According to r2SCAN+rVV10, trigonal CdCl₆Mn₂ (P3̄1m, #162) has a volume of 23.3 Å³ per atom.
At the DFT-r2SCAN level, A15 AuV₃ shows a volume of 14.6 Å³ per atom. As measured, AuV3 (Pm-3m) has a volume of 15.57 Å³/atom (diffraction).
At the r2SCAN+U level, Ti3V2O9 (C2/c) shows a volume of 10.4 Å³ per atom.
According to DFT-r2SCAN, tetragonal Al₅Ta₄ (I4/mmm, #139) has a volume of 16.3 Å³ per atom.